TaW<sub>3</sub>Ge<sub>2</sub>Si<sub>6</sub> (Cm, #8) by WC (remark: doubtful: it includes the strain energy of another functional's geometry) -> formation energy from the elements -0.32 eV/atom
ZrCoP (F-43m, #216) by WC -> formation energy from the elements -1.07 eV/atom
GeSiCSn (Pmm2, #25) by DFT-PBEsol -> a 3.239 Å, unit-cell edge length b 3.966 Å, cell length c 5.554 Å, ρ<sub>calc</sub> 5.386 g cm⁻³, mean nearest-neighbor separation 2.114 Å
ordered Sn<sub>0.5</sub>GeSi<sub>1.5</sub>N<sub>4</sub> (C2, #5), +2% biaxial strain parallel to (001) by DFT-PBEsol -> V/N 11.3 Å3/atom
In<sub>4</sub>Al<sub>4</sub>NP<sub>7</sub> (Cm, #8) by GFN1-xTB (tight binding) (remark: without LO-TO splitting) -> ω<sub>max</sub>(Γ) 443 1/cm
hexagonal lanthana (P-3m1, #164), -4.5% biaxial strain parallel to (11-20) by DFT-PBE -> computed band gap E<sub>g</sub> 3.59 eV; vs experiment: unstrained La2O3 (P-3m1): band gap 6.0 eV (indirect, approximate)
Sr<sub>3</sub>NbRu<sub>2</sub>O<sub>9</sub> (Cmmm, #65), +1% biaxial strain parallel to (001) by DFT-PBE -> magnetization M 0.18 μB per atom
Pb4SSeTe2 (C2/m) by DFT (LDA) -> computed band gap E<sub>g</sub> 0.31 eV
half-Heusler LuNiBi, -1% biaxial strain parallel to (001) by hybrid DFT (HSE06) (remark: doubtful: the run may have ended in a false, metastable or unconverged electronic or spin state) -> computed band gap E<sub>g</sub> 0.21 eV
LiAgGeS<sub>3</sub> (P2<sub>1</sub>, #4) by DFT (r2SCAN) -> effective mass of electrons 0.38 m₀
ordered Mg<sub>0.5</sub>Cd<sub>0.5</sub>S<sub>0.25</sub>Se<sub>0.25</sub>Te<sub>0.5</sub> (Pmm2, #25) by DFT (r2SCAN) -> formation energy from the elements -0.96 eV/atom
Ag<sub>3</sub>AuCu<sub>2</sub>Sn<sub>2</sub> (Amm2, #38), -2.25% biaxial strain parallel to (001) by DFT-PBE -> N(E) within ~0.2 eV of E<sub>F</sub> 0.260 states/eV per atom, mean in-plane normal stress in the tension-positive convention -1.802 GPa
zinc-blende GaSb (F-43m) by DFT (LDA) -> Hill-averaged shear modulus G<sub>H</sub> 32.17 GPa, Young's modulus E in the Hill approximation 80.23 GPa, stiffness matrix element C11 83.04 GPa, stiffness matrix element C12 37.77 GPa, stiffness matrix element C44 40.71 GPa, Hill-averaged Poisson ratio 0.247; vs experiment: shear modulus 34 GPa (polycrystal, 298 K), Young's modulus 85 GPa (polycrystal, 298 K), C11 88.87 GPa (single crystal, 293 K, ultrasonic), C12 40.33 GPa (cubic, single crystal, 298 K), C44 43.16 GPa (298 K, ultrasonic wave velocities), Poisson's ratio 0.3 (sphalerite)
Ir2NiCuAl8 (C222) by WC (remark: doubtful: it includes the strain energy of another functional's geometry) -> formation energy from the elements -0.49 eV/atom
AlBN2 (P3m1), -3% biaxial strain in the (0001) plane by DFT-PBEsol -> a 2.766 Å, cell length c 4.718 Å, ρ<sub>calc</sub> 3.497 g cm⁻³, mean nearest-neighbor separation 1.624 Å, min. N–1NN distance 1.518 Å, distance from nitrogen to the furthest atom in its first coordination sphere 1.889 Å
LaNi<sub>2</sub>P<sub>2</sub> (I4/mmm, #139) by DFT (r2SCAN) -> N(E) within ~0.2 eV of E<sub>F</sub> 0.367 states/eV per atom